Computed values

Within MS2, zircon-type ScPO4 [I41/amd] (remark: without LO-TO splitting) is found to have a highest phonon wavenumber at q = 0 (without LO–TO splitting) of 1077 cm^-1.
Experimentally, CoTiO3 (R-3) has a highest zone-centre phonon of 693 cm⁻¹ (ilmenite, single crystal, 300 K, polarized Raman scattering). ilmenite cobalt(II) titanate was studied in LAK (remark: without LO-TO splitting), where its highest phonon wavenumber at q = 0 (without LO–TO splitting) equals 680 cm^-1.
Experiment gives CuGaS2 (I-42d) a highest zone-centre phonon of 372 cm⁻¹ (chalcopyrite, Raman spectroscopy). Within optB88-vdW, chalcopyrite copper gallium sulfide (remark: without LO-TO splitting) is found to have a highest phonon wavenumber at q = 0 (without LO–TO splitting) of 341 cm^-1.
Experiment gives HgCl (I4/mmm) a highest zone-centre phonon of 270 cm⁻¹ (A1g symmetric Hg-Cl stretch, Raman). HgCl [I4/mmm] was studied in optB88-vdW (remark: without LO-TO splitting), where its highest phonon wavenumber at q = 0 (without LO–TO splitting) equals 254 cm^-1.
Experimentally, EuSe (Fm-3m) has a zone-centre TO phonon of 134 cm⁻¹ (cubic, 2 K, IR measurement). rock salt europium selenide [#225] was studied in PET-OMat, harmonic, on a structure that the potential relaxed and DFT didn't (remark: without LO-TO splitting), where its highest phonon wavenumber at q = 0 (without LO–TO splitting) equals 129 cm^-1.
potassium lutetium tungstate (KLuW2O8) [#15] was studied in revPBE (remark: without LO-TO splitting), where its highest phonon wavenumber at q = 0 (without LO–TO splitting) equals 902 cm^-1.
When ZrSnS3 (Pnma) is measured, the highest zone-centre phonon is 331.5 cm⁻¹ (single crystal, 5 K, Raman). Within r2SCAN+D4, ZrSnS3 [#62] (remark: without LO-TO splitting) is found to have a highest phonon wavenumber at q = 0 (without LO–TO splitting) of 336 cm^-1.
Experiment gives PdSe2 (Pbca) a highest zone-centre phonon of 271.5 cm⁻¹ (orthorhombic puckered pentagonal layered, 300 K, Raman). Within BLYP, orthorhombic palladium diselenide (remark: it relaxed far from the starting structure; without LO-TO splitting) is found to have a highest phonon wavenumber at q = 0 (without LO–TO splitting) of 239 cm^-1.
In the lab, SnTe (Fm-3m) shows a zone-centre TO phonon of 3.2 meV (rock salt, 4 K). Within DFT (r2SCAN), rock salt tin(II) telluride (remark: negative for an imaginary frequency, so the structure is unstable in this method; without LO-TO splitting) is found to have a highest phonon wavenumber at q = 0 (without LO–TO splitting) of -63 cm^-1.
As measured, CuI (F-43m) has a highest zone-centre phonon of 133 cm⁻¹ (single crystal, 80 K, Raman). Within DFT (r2SCAN), γ-copper iodide (remark: without LO-TO splitting) is found to have a highest phonon wavenumber at q = 0 (without LO–TO splitting) of 130 cm^-1.
Within rVV10, 1T-titanium diselenide (remark: without LO-TO splitting) is found to have a highest phonon wavenumber at q = 0 (without LO–TO splitting) of 279 cm^-1.
In the lab, MgWO4 (P2/c) shows a highest zone-centre phonon of 916.8 cm⁻¹ (wolframite, single crystal, Raman scattering). Within DFT (LDA), huanzalaite (magnesium tungstate) (remark: without LO-TO splitting) is found to have a highest phonon wavenumber at q = 0 (without LO–TO splitting) of 919 cm^-1.